Simulation summary

| formula | symmetry | system | functional | remark | result | experimental value |
|---|---|---|---|---|---|---|
| Ag5CuSn6 | P-3m1 | - | DFT (PBEsol) | - | density of states N(E) averaged over approximately E$_F$ ± 0.4 eV 0.349 states/eV per atom; Voigt–Reuss–Hill shear modulus 21.30 GPa; modulus of elasticity (Hill average) 58.52 GPa; stiffness matrix element C11 95.96 GPa; stiffness matrix element C12 78.65 GPa; stiffness matrix element C13 51.91 GPa | - |
| CdZn$_5$O$_6$ | Cm, No. 8 | - | PET-OMAD-S (machine-learned potential) | - | V/N 12.5 Å^3/atom | - |
| SnGeS$_2$ | Cm, No. 8 | -1.5% biaxial strain in the (001) plane | DFT-LDA | - | V/N 20.6 Å^3/atom | - |
| H4FeO2Cl2 | C2/m | - | DFT (PBEsol) | - | max. atomic spin moment m$_s$ 3.276 μB | - |
| full-Heusler Co$_2$FeAl | - | - | revPBE | - | mean carrier speed at the Fermi energy 6.392 10⁵ m/s; max. atomic spin moment m$_s$ 2.771 μB | CoFe0.5Al0.5 (Pm-3m): ordered moment 2.68 μB (film, 10 nm, for Fe, 300 K, XMCD sum rules) |
| Ag$_2$CuSn | Pmm2, No. 25 | +1.5% shear strain between [001] and [100] | DFT (PBEsol) | - | density of states N(E) averaged over approximately E$_F$ ± 0.2 eV 0.258 states/eV per atom; strain energy per atom 0.357 meV/atom; shear stress σ$_s$ 0.454 GPa | - |
| CdHgTe$_2$ | P3m1, No. 156 | - | DFT (PBEsol) | - | stiffness matrix element C44 11.27 GPa; Hill-averaged Poisson ratio 0.354; longitudinal sound velocity v$_l$ (polycrystalline) 2.941 km s⁻¹; transverse wave speed c$_T$ in a polycrystalline solid 1.399 km s⁻¹; Debye temperature from elastic wave velocities 143.9 K | - |
| TaWSe4 | P-3m1 | -0.5% biaxial strain in the (0001) plane | r2SCAN+D3(BJ) | - | length of lattice vector a 3.359 angstrom; c lattice constant 26.00 angstrom; calculated density 8.900 g/cm^3; average nearest-neighbor distance 2.557 angstrom; shortest W nearest-neighbour distance 2.542 angstrom; maximum first-shell bond length around tungsten 2.542 angstrom | unstrained W0.50Ta0.50Se2 (alloy, CdCl2 type, R-3m): density 8.999 g/cm³ (powder, X-ray density) |
| Mn2Co2N | Cmmm | +1.5% shear strain between [010] and [100] | DFT (PBEsol) | - | computed electronic band gap 0.00 eV | - |
| Cs$_3$AlF$_6$ | Fm$\bar{3}$m, No. 225 | - | SevenNet-0 (machine-learned potential) | without LO-TO splitting | highest-frequency Γ mode without LO–TO splitting 530 1/cm | - |
| NaPd$_3$ | I4/mmm, No. 139 | - | DFT-LDA | - | density of states N(E) averaged over approximately E$_F$ ± 0.2 eV 1.155 states/eV per atom; mean carrier speed at the Fermi energy 2.142 10⁵ m/s | - |
| Mo$_2$Se$_3$Te | P3m1, No. 156 | +0.5% biaxial strain in the (0001) plane | PBE+D3(BJ) | - | m$_e$* 0.54 m₀ | - |
| Ge$_2$MoCrTe$_6$ | - | ultrathin sheet, -1% biaxial strain in its plane | DFT-LDA | - | magnetic moment per atom 0.57 μB/atom | - |
| LiAgCl$_2$ | R$\bar{3}$m, No. 166 | -0.8% uniaxial strain along [1-100] | DFT (PBEsol) | - | V/N 18.4 Å^3/atom | - |
| ZrTa$_2$B$_3$ | P$\bar{3}$m1, No. 164 | on the lattice of ZrTa2C3 | DFT (PBE) | - | density of states N(E) averaged over approximately E$_F$ ± 0.2 eV 0.239 states/eV per atom | - |
| EuTiO$_2$S | P4/mmm, No. 123 | - | DFT (PBEsol) | - | max. atomic spin moment m$_s$ 6.490 μB | - |
| Mn2Fe3 | C2/m | - | MACE-MPA-0 (machine-learned potential) | - | lowest zone-center optical phonon frequency (negative if imaginary) 96.65 1/cm | - |
| InGaN$_2$ | Pmc2$_1$, No. 26 | - | PET-MAD-S 1.6 (machine-learned potential) | - | V/N 13.3 Å^3/atom | - |
| ThNi2 | Fd-3m | on the lattice of ThIr2 | DFT (PBEsol) | - | max. atomic spin moment m$_s$ 0.000 μB; Hill-averaged Poisson ratio 0.364; longitudinal sound velocity v$_l$ (polycrystalline) 2.911 km s⁻¹; transverse wave speed c$_T$ in a polycrystalline solid 1.347 km s⁻¹; Debye temperature from elastic wave velocities 171.1 K | - |
| ZrN | P6$_3$/mmc, No. 194 | - | DFT (PBEsol) | - | density of states N(E) averaged over approximately E$_F$ ± 0.2 eV 0.376 states/eV per atom; Voigt–Reuss–Hill shear modulus 127.5 GPa; modulus of elasticity (Hill average) 325.9 GPa; stiffness matrix element C11 435.7 GPa; stiffness matrix element C12 123.4 GPa; stiffness matrix element C13 136.7 GPa | ZrN (fcc, Fm-3m): Young's modulus 510 GPa; ZrN (rock salt, Fm-3m): shear modulus 153 GPa (average shear modulus) |
| Ga$_4$PN$_3$ | P$\bar{4}$3m, No. 215 | on the lattice of Ga4AsN3 | DFT (PBEsol) | - | average nearest-neighbor distance 2.056 angstrom; P-site bond length averaged over the 4 nearest neighbours 2.237 angstrom | - |
| AuCuSn$_2$ | R$\bar{3}$, No. 148 | - | PET-MAD-S 1.6 (machine-learned potential) | - | stiffness matrix element C44 28.42 GPa | - |
| InGaAlN$_3$ | P3m1, No. 156 | - | BLYP | doubtful: it includes the strain energy of another functional's geometry | formation energy -0.64 eV/atom | - |
| BaPbSn$_2$O$_6$ | P4/mmm, No. 123 | - | HSE06@PBE | - | computed E$_g$ (direct) 3.073 eV | - |
| antifluorite Li2Te | Fm-3m | -3% uniaxial strain along [001] | DFT (PBEsol) | - | static dielectric constant ε$_0$ 8.3 | - |
| TiFeCu2Se4 | I-42m | - | hybrid DFT (HSE06) | - | magnetic moment per atom 0.00 μB/atom | - |
| CuSnO$_2$ | P4mm, No. 99 | - | DFT (r2SCAN) | doubtful: it includes the strain energy of another functional's geometry | formation energy -0.88 eV/atom | - |
| ω-Ti | - | +1% biaxial strain in the (10-10) plane | DFT (PBE) | - | density of states N(E) averaged over approximately E$_F$ ± 0.2 eV 0.981 states/eV per atom; strain energy per atom 2.498 meV/atom; direction-averaged in-plane stress σ$_{ip}$ (positive for tension) 2.230 GPa | - |
| SrPbZrTiO$_6$ | Pmm2, No. 25 | - | DFT (PBE) | - | computed E$_g$ (direct) 2.772 eV | - |
| B2 ZrRu | Pm-3m | at 2 GPa | DFT (PBEsol) | - | length of lattice vector a 3.222 angstrom; calculated density 9.548 g/cm^3; average nearest-neighbor distance 2.790 angstrom; shortest Ru nearest-neighbour distance 2.790 angstrom; maximum first-shell bond length around ruthenium 2.790 angstrom; volume change -0.969 % | ZrRu (Pm-3m) at ambient pressure: a = 3.253 Å (diffraction) |
| H2SnWO6 | R-3 | - | PET-OMAD-S (machine-learned potential) | - | V/N 8.9 Å^3/atom | - |
| CaMg$_2$Bi$_2$ | P$\bar{3}$m1, No. 164 | +0.5% biaxial strain in the (0001) plane | DFT (r2SCAN) | - | hole eff. mass (directional harmonic avg.) 0.148 m₀; strain energy per atom 0.410 meV/atom; direction-averaged in-plane stress σ$_{ip}$ (positive for tension) 0.450 GPa | unstrained CaMg2Bi2 (P-3m1): hole mass 0.46 m_e (single crystal, density-of-states mass from room-temperature Seebeck and Hall data) |